DFT results

Compound & Symmetry & expt. & Method & Result \\
\hline
BiMoI4Br2 & C2 & - & r2SCAN+rVV10 & E_f -0.50 eV atom⁻¹ \\
hexagonal BaTaS3 & P6_3/mmc & density = 5.8 g/cm³ (hexagonal, BaVS3 type) & DFT (PBE) & ρ 5.79 g/cm3; energy relative to the most stable decomposition products -9 meV/atom; cohesive energy (E_coh) 5.35 eV atom⁻¹; N(E_F) 0.28 per eV per atom \\
LaAgCdSb2 & P3m1 & - & r2SCAN+rVV10 & ρ 7.08 g/cm3; energy relative to the most stable decomposition products 49 meV/atom; cohesive energy (E_coh) 3.51 eV atom⁻¹ \\
rhombohedral Cs3Au3P2 & R-3m & - & r2SCAN meta-GGA & total magnetic moment per atom 0.00 Bohr magnetons per atom \\
BaPb2IF5 & P4/nmm & - & r2SCAN meta-GGA & compression modulus 39 GPa \\
Ba4SnI5 & C2/m & - & r2SCAN+rVV10 & ρ 5.15 g/cm3; energy relative to the most stable decomposition products 95 meV/atom; cohesive energy (E_coh) 3.65 eV atom⁻¹ \\
trigonal HfMoO4(TeO3) & P-3 & - & r2SCAN+D4 & ρ 5.12 g/cm3; energy relative to the most stable decomposition products 53 meV/atom \\
W2FeNiB2 & Pmn21 & - & r2SCAN meta-GGA & ρ 13.52 g/cm3; energy relative to the most stable decomposition products 57 meV/atom; cohesive energy (E_coh) 6.60 eV atom⁻¹; N(E_F) 0.35 per eV per atom \\
rhombohedral FeRh3O6 & R3 & - & r2SCAN+U & calculated smallest valence-to-conduction band separation at the same k-point 1.14 eV \\
MnFeF5 & Cc & - & r2SCAN+U & E_f -2.73 eV atom⁻¹ \\
hexagonal Sr3H5 & P6_3/mcm & - & r2SCAN meta-GGA & total magnetic moment per atom 0.11 Bohr magnetons per atom \\
trigonal RbKAu2Te2 & P-3m1 & - & r2SCAN+rVV10 & total magnetic moment per atom 0.00 Bohr magnetons per atom \\
orthorhombic KCuS & Cmcm & - & HSE06 hybrid DFT & calculated E_gap 2.94 eV \\
ZrNI & R-3m & - & r2SCAN+rVV10 & mean atomic volume 21.1 Å3/atom \\
monoclinic NiV2O6 (nickel metavanadate) & P2_1/c & - & r2SCAN meta-GGA & total magnetic moment per atom 0.00 Bohr magnetons per atom \\
orthorhombic Rb2CuTaSe4 & Fddd & volume = 31.01 Å³/atom (diffraction) & DFT (PBE) & mean atomic volume 32.8 Å3/atom \\